Computed values

orthorhombic Sn4Cu (space group #68) was studied in PBE (remark: without LO-TO splitting), where its highest zone-center phonon equals 146 cm-1.
Within MACE-MPA-0 (machine-learned potential), hexagonal TlMo3Te3 (space group #176) is found to have a volume of 27.3 Å³/atom. As measured, it has a volume of 25.20 Å³/atom (diffraction).
Within PBE, the monoclinic Bi3SbS3Te3 (010) surface (space group #8) (4.2 Å slab) is found to have an electron affinity of 3.12 eV.
Within r2SCAN, monoclinic Cu5Ni (space group #12) is found to have a formation energy of 0.02 eV/atom.
Within r2SCAN+D3(BJ), Sr2HfSnO6 (space group I4/m) is found to have a volume of 13.3 Å³/atom.
A Nb_Zr center in a sheet of ordered Zr0.5Ti0.5Te2 (16.7% Nb substitution) was studied in PBEsol, where its height between the outermost atoms equals 3.634 Å, its mean distance from the doped site to its 6 nearest neighbours equals 2.795 Å and its change in area per atom equals -1.468 %.
Within PBE, zincblende Si0.5Ge0.5 is found to have an elastic Debye temperature of 453.8 K.
the tetragonal WVGe2Si2 (110) surface (space group #123) (6.8 Å slab) was studied in r2SCAN, where its surface energy equals 2.05 J/m2.
Within PBEsol, triclinic ZrHf2Si3N8 (space group #1) is found to have a hole mass (harmonic mean over directions) of 1.530 m_e and an energy of mixing from Zr3Si3N8 and Hf3Si3N8 in the R3 structure of 0.368 meV/atom.
Within LDA, Li2TaNbO6 (space group C2) (remark: doubtful) is found to have a hole mass (harmonic mean over directions) of 1.347 m_e.
the tetragonal lithium hexafluorotitanate (001) surface (space group #136) (18.1 Å slab) was studied in r2SCAN+D3(BJ)-ATM, where its ionization potential equals 8.79 eV.
Within PBE, a neutral As-on-B antisite in In2BP2As (space group I-4m2) (30-atom cell) (remark: doubtful) is found to have a density of states within about 0.4 eV of the Fermi level of 0.228 states/eV per atom.
the cubic PbFeRu2 (110) surface (space group #225) (4.4 Å slab) was studied in PBEsol, where its work function equals 4.45 eV.
Within PBE, a neutral V_Ta center in B1 tantalum monocarbide (supercell size: 32 atoms, chemical potential limit: Ta-rich) is found to have a formation energy of 4.03 eV.
tetragonal NiK2O2 (space group #139) was studied in PBE+U, where its largest spin moment on one atom equals 1.526 μB.
A neutral H vacancy (site 2 of 2) in KNaH2S2 (space group Pm) (36-atom cell) was studied in LDA, where its theoretical widest gap near the Fermi level equals 2.458 eV and its theoretical gap between filled and empty levels equals 0.000 eV.
Within MACE-MPA-0 (machine-learned potential), an As_O center (6-fold site) in rhombohedral BST50 (space group #160) (substitution level 1/18) is found to have a substitution energy of 7.33 eV.
Within rev-vdW-DF2, a 2D sheet of trigonal WSeTe (space group #164) (2 monolayers) is found to have a theoretical smallest direct gap of 0.717 eV.
B1 sodium hydride was studied in PBEsol, where its volume equals 13.6 Å³/atom. Measurements on it find a volume of 14.53 Å³/atom (diffraction).
The (100) surface of orthorhombic ZnGeN2 (space group Pna21) (10.9 Å film) was studied in HSE06@PBE, where its electron affinity equals 4.17 eV.
Within PBEsol, monoclinic yttrium niobate (space group #4) is found to have a hole mass (harmonic mean over directions) of 1.944 m_e.
Within LDA, TiMoN2 (space group P-3m1) is found to have a volume of 9.4 Å³/atom.
Within PET-OMAD-S (machine-learned potential), a Li_Ag center (site 4 of 4) in monoclinic SnIn2Ag9 (space group #10) (substitution level 1/18) is found to have a substitution energy of -0.77 eV.
Within PBEsol, a neutral Sb_Al center in orthorhombic AlIn3N3Sb (space group #25) (32 atoms/cell) is found to have a density of states within about 0.4 eV of the Fermi level of 0.150 states/eV per atom.
The (110) surface of rock-salt CaSe (space group Fm-3m) (6.2 Å film) was studied in MS2, where its electron affinity equals 2.55 eV. Measurements on CaSe (Fm-3m) find an electron affinity of 2.32 eV (temperature dependence of conductivity and thermionic emission).
A neutral V-on-Sb antisite in SbVC2 (space group R3m) (28-atom cell) was studied in PBE, where its mean outward shift of the defect site's first shell of neighbours equals 0.022 Å and its largest shift of a host atom equals 0.239 Å.
Within PBEsol, the β-strontium disilicide (100) surface (6.6 Å slab) (remark: doubtful) is found to have a density of states within about 0.2 eV of the Fermi level of 0.484 states/eV per atom.
Within PW91, monoclinic ordered NiGe0.625Si0.375 (space group #6) (remark: doubtful: it includes the strain energy of another functional's geometry) is found to have a formation energy of -0.36 eV/atom.
In3Ga3PAs5 (space group Pmm2) was studied in PBEsol, where its theoretical gap between filled and empty levels equals 0.000 eV.
Within r2SCAN, a neutral Si_Cd center in monoclinic SnCdSi2O6 (space group #15) (40 atoms/cell) is found to have a mean outward shift of the defect site's first shell of neighbours of 0.084 Å and a largest shift of a host atom of 0.429 Å.
the zincblende zinc(II) oxide (110) surface (9.8 Å slab) was studied in PBE+D4, where its theoretical smallest direct gap equals 1.165 eV. When bulk ZnO (zinc blende, F-43m) is measured, the band gap is 3.27 eV.
hexagonal Cu3FeY6 (space group #174) was studied in PBEsol, where its density equals 5.718 g/cm³, its mean distance to the nearest neighbour equals 2.774 Å, its lattice constant a equals 7.464 Å, its lattice constant c equals 4.694 Å, its mean distance from Cu to its 2 nearest neighbours equals 2.541 Å and its mean distance from Fe to its 2 nearest neighbours equals 2.881 Å.